Formula & Symmetry & Functional & Volume per atom [Å³/atom] & experimental value \\
\hline
trigonal Li$_5$InTe$_3$ & P$\bar{3}$m1, no. 164 & r²SCAN+rVV10 & 24.9 & - \\
hexagonal ZrSi$_2$ & P6$_2$22, no. 180 & r²SCAN+rVV10 & 16.5 & ZrSi2 (Cmcm): volume = 16.79 Å³/atom (diffraction) \\
tetragonal SrFe$_2$O$_4$ & I422, no. 97 & r²SCAN+U & 14.5 & SrFe2O4 (P21/c): volume = 14.32 Å³/atom (diffraction) \\
tetragonal SrMgTe$_2$ & I4/mcm, no. 140 & r²SCAN+rVV10 & 30.5 & - \\
Ho2Ni2Al & Immm & r²SCAN & 18.2 & - \\
Bi5GaSi6O21 & C2 & B3LYP & 13.5 & - \\
hexagonal BaGd$_4$Si$_3$O$_{13}$ & P6$_3$, no. 173 & r²SCAN & 13.2 & - \\
rhombohedral Cd$_3$(BO$_3$)N & R3m, no. 160 & r²SCAN & 12.6 & - \\
rhombohedral NbTe$_2$ & R$\bar{3}$c, no. 167 & r²SCAN+D4 & 28.9 & NbTe2 (C2/m): volume = 26.20 Å³/atom (diffraction) \\
rhombohedral NaPt & R$\bar{3}$m, no. 166 & r²SCAN & 16.5 & - \\
triclinic La$_2$Tm$_3$Ru$_2$ & P$\bar{1}$, no. 2 & r²SCAN & 26.5 & - \\
reidite (ZrSiO$_4$) & - & r²SCAN & 9.9 & volume = 10.09 Å³/atom (diffraction) \\
cubic Cs$_2$LiPO$_4$ & F$\bar{4}$3m, no. 216 & r²SCAN & 16.5 & - \\
trigonal BaCu$_2$SnS$_4$ & P3$_1$21, no. 152 & HSE & 23.4 & - \\
rhombohedral NaLiTlMgSbSe$_4$ & R3m, no. 160 & r²SCAN & 25.4 & - \\
triclinic Lu$_{12}$AuTa$_3$O$_{28}$ & P$\bar{1}$, no. 2 & r²SCANh & 12.5 & - \\